When YBO3 (monoclinic pseudo-vaterite, C2/c) is measured, the bulk modulus is 164 GPa (high-pressure powder XRD). DFT-r2SCAN gives yttrium borate (YBO₃) (R-3c) a compression modulus of 148 GPa.

DFT-r2SCAN predicts that the (411) surface of PtCd₄ (Im-3m) has a surface energy of 0.93 J/m².

DFT-r2SCAN gives Nd28C2O41 (P-3) a density ρ of 7.09 g/cm^3 and an energy above the lowest-energy combination of other phases of 39 meV per atom.

r²SCAN+rVV10 predicts that Ta₄₃Se₇S₁₀ (C2/m) has a formation enthalpy of -0.53 eV per atom.

DFT-r2SCAN predicts that VAl (P4/mmm) (ISPIN = 1) has a volume per atom of 14.1 Å^3/atom.

DFT-r2SCAN gives the (100) surface of Cu₂CdGe₃S₈ (P2) a surface energy of 0.61 J/m².

DFT-r2SCAN predicts that Zr16N17 (R-3m) has a formation enthalpy of -1.86 eV per atom.

DFT-r2SCAN gives Er₃Zn₄Si₄ (P-3m1) a volume per atom of 18.9 Å^3/atom.

r²SCAN+rVV10 predicts that the (112) surface of Ga2SiTe (I-42d) (remark: may be polar) has a surface energy of 0.91 J/m².

r²SCAN+U gives LiAg₃W₂O₈ (Pnnm) a formation enthalpy of -1.61 eV per atom.

DFT-r2SCAN predicts that barium superoxide (Ba(O₂)₂) (P4₂/mnm) has a net magnetization of 0.00 Bohr magnetons per atom.

DFT-r2SCAN gives Ir₃PdSi₂ (P-4m2) a volume per atom of 14.8 Å^3/atom.